First-principles data

## Ni3TeO6 in R3
PBE results
remark: not the ground state; doubtful: it includes the strain energy of another functional's geometry
ΔE_f: -0.67 eV atom⁻¹
expt.: formation enthalpy = -1265 kJ/mol (powder, 298 K, transpiration vapour pressure)

## AlB2N3 in P3m1
PBEsol results
remark: without LO-TO splitting
highest Γ-point phonon frequency: 1221 cm-1

## K2NaCl3 in P-3m1, (0001) biaxial strain, ε = -0.75%
HSE06@PBE results
calculated minimum direct band gap: 6.490 eV

## PbZrO3 in Amm2
r²SCAN results
harmonic mean of the directional hole effective masses: 0.611 m_e

## Nb3TaO8 in Cmmm
LDA results
volume per atom: 11.5 A^3/atom

## InGa3N4 in P3m1
MACE-MPA-0 (machine-learned potential) results
ΔE_f: -0.34 eV atom⁻¹

## GeSi7 in Cm, started as Cm
GFN1-xTB (tight binding) results
energy difference ΔE with respect to the P1 phase: -0.07 meV/atom

## NaScNb2O6 in P4/mmm
MACE-MPA-0 (machine-learned potential) results
volume per atom: 12.8 A^3/atom

## 2H-Ag, initial structure: hcp
PBEsol results
remark: doubtful
average v_F: 12.67 10⁵ m/s

## Zr2HfSnTe8, sheet, biaxial in-plane strain ε = +1.6%
LDA results
electron work function: 5.54 eV

## Ga4AsSb3 in Amm2
AM05 results
remark: doubtful: it includes the strain energy of another functional's geometry
ΔE_f: -0.16 eV atom⁻¹

## SnGeSi2O8 in P3, at 4 GPa
PBEsol results
average electron effective mass: 0.53 m_e

## Nb2Se5 in I4/mmm, at 2 GPa
CHGNet 0.3.0 (machine-learned potential) results
volume per atom: 39.9 A^3/atom

## double perovskite Ba2YNbO6
PBEsol results
remark: doubtful
lowest optical phonon frequency at Γ (imaginary shown as negative): -84.53 cm-1

## Pt5B4 in P63/mmc, on the lattice of Rh5B4
PBEsol results
nearest-neighbor distance averaged over all atoms: 2.103 Å
avg. 1NN shell distance (Pt site): 2.171 Å

## rock-salt PbSe in Fm-3m
HSE06 results
calculated minimum direct band gap: 0.684 eV
expt.: smallest direct gap = 0.29 eV (rocksalt, 300 K, direct)